{"formula": "ordered NiGe0.5Si0.5", "sg": "Pmm2", "xc": "PBEsol", "bulk modulus K [GPa]": 170}
{"formula": "Mg2LaTaO6", "sg": "R-3", "xc": "PBEsol", "bulk modulus K [GPa]": 157}
{"formula": "ordered CaBr0.5Cl1.5", "sg": "Pm", "xc": "PBEsol", "bulk modulus K [GPa]": 22}
{"formula": "NbMoN2", "sg": "P-6m2", "xc": "PET-MAD-S 1.6 (machine-learned potential)", "bulk modulus K [GPa]": 265}
{"formula": "GaP", "xc": "LDA", "bulk modulus K [GPa]": 90, "experiment": "bulk modulus = 87.5 GPa (zinc blende, single crystal, single-crystal XRD in diamond anvil cell)"}
{"formula": "ordered Ba0.25Sr0.75Si2", "sg": "R32", "xc": "PBE", "bulk modulus K [GPa]": 57}
{"formula": "Au4O3S3", "sg": "C2", "xc": "MACE-MPA-0 (machine-learned potential)", "bulk modulus K [GPa]": 45}
{"formula": "WMoSe2Te2", "sg": "P-6m2", "xc": "rev-vdW-DF2", "bulk modulus K [GPa]": 46}
{"formula": "CrMnAs2", "sg": "Pmc21", "xc": "SevenNet-l3i5 (machine-learned potential)", "bulk modulus K [GPa]": 98}
{"formula": "HfZrS3Se", "sg": "Pm", "xc": "PET-MAD-S 1.6+D3(BJ) (machine-learned potential)", "bulk modulus K [GPa]": 35}
{"formula": "In2AlAs2Sb", "sg": "Imm2", "xc": "PBEsol", "bulk modulus K [GPa]": 53}
{"formula": "Al5InP4As2", "sg": "Cm", "xc": "PET-MAD-S 1.6+D3(BJ) (machine-learned potential)", "bulk modulus K [GPa]": 76}